First-principles data

Calculations on monoclinic CuAg3S3 (P21/m, monoclinic) with r2SCAN yield a volume of 24 Å³/atom.

Calculations on tetragonal IrRuTi2 (P4/mmm, tetragonal) with r2SCAN yield a volume of 15 Å³/atom.

With r2SCAN, we obtain for orthorhombic CsBC7 (Pmmm, orthorhombic) a volume of 15 Å³/atom.

With r2SCAN, we obtain for orthorhombic TaAlKO3F3 (I212121, orthorhombic) a volume of 14 Å³/atom.

With r²SCAN+rVV10, we obtain for rhombohedral CH3NH3TlGe2Br6 (R3, rhombohedral) a volume of 21 Å³/atom.

When SrTa2O6 (Pnma) is measured, the volume is 13.12 Å³/atom (diffraction). Calculations on tetragonal strontium metatantalate (P42/mnm, tetragonal) with r2SCAN yield a volume of 13 Å³/atom.

Calculations on trigonal zinc orthoperiodate (P312, trigonal) with r2SCAN yield a volume of 11 Å³/atom.

With r2SCAN, we obtain for CrV2MoN5 (P63mc) a volume of 9 Å³/atom.